First-principles data

[DFT (PBEsol)] MgCd2ZnO4 (Cm, no. 8), uniaxially strained by -0.75% along [100]: volume = 14 Å3/atom
[PET-MAD-S 1.6 (machine-learned potential)] Ga7CCl12 (R-3, no. 148): formation energy per atom = -0.8 eV per atom
[DFT (PBEsol)] defect chalcopyrite ZnIn2Te4, under 1.5 GPa (remark: without LO-TO splitting): highest optical phonon frequency at Γ = 192 cm-1 [lab value: ZnIn2Te4 (I-4) at ambient pressure: highest zone-centre phonon = 171 cm⁻¹ (far-infrared reflectivity)]
[r2SCAN+rVV10] WMoTeSe3 (P1, no. 1), uniaxially strained by -1% along [001]: volume = 22 Å3/atom
[DFT (PBEsol)] CuAu-ordered Ga2PAs: Debye temperature from elastic constants = 377.6 K
[DFT (PBEsol)] Ga2ScInO6 (R3, no. 146): volume = 11 Å3/atom
[DFT (PBEsol)] LaScO3 (R3c): volume = 13 Å3/atom [lab value: LaScO3 (Pnma): volume = 13.31 Å³/atom (diffraction)]
[SCAN] Si5C3 (Cm): mean density of states in a window of roughly ±0.2 eV centred on E_F = 0.100 states/eV per atom
[r2SCAN meta-GGA] Ag2AlGaTe4 (I-4, no. 82): volume = 31 Å3/atom
[DFT (PBEsol)] YGa2AlO6 (R3, no. 146): ρ = 5.587 g/cc, mean distance to the closest neighbouring atom = 1.953 Å, lattice parameter a = 5.136 Å, length of lattice vector c = 13.71 Å, ⟨d_NN⟩ (Y site, 6-fold coordination) = 2.265 Å
[MACE-MPA-0 (machine-learned potential)] Ca2OsH6 (Fm-3m), +1% biaxial strain in the (110) plane: strain energy E_s = 0.863 meV per atom, mean in-plane stress σ_∥ (positive = tensile) = 1.296 GPa
[PET-OMAD-S (machine-learned potential)] CdInAlO4 (R3m), +2% uniaxial strain along [0001]: volume = 12 Å3/atom